## WNiO4 (space group No. 13)
PBE results
largest spin moment on one atom: 1.551 μB
expt.: ordered moment 2.25 μB (single crystal, for Ni, single-crystal neutron diffraction)

## NiCoIrSi6 (space group No. 44)
SevenNet-l3i5 (machine-learned potential) results
remark: without LO-TO splitting
top optical phonon: 357 cm-1

## Al3As2Sb (space group Imm2)
LDA results
bulk modulus: 67 GPa

## wurtzite-derived beta-GaCuO2, -1.5% biaxial strain parallel to (100), zero out-of-plane strain
PBEsol results
mean distance to the nearest neighbour: 1.870 Å
shortest distance from O to its first shell of neighbours: 1.847 Å
longest distance from O to its first shell of neighbours: 1.944 Å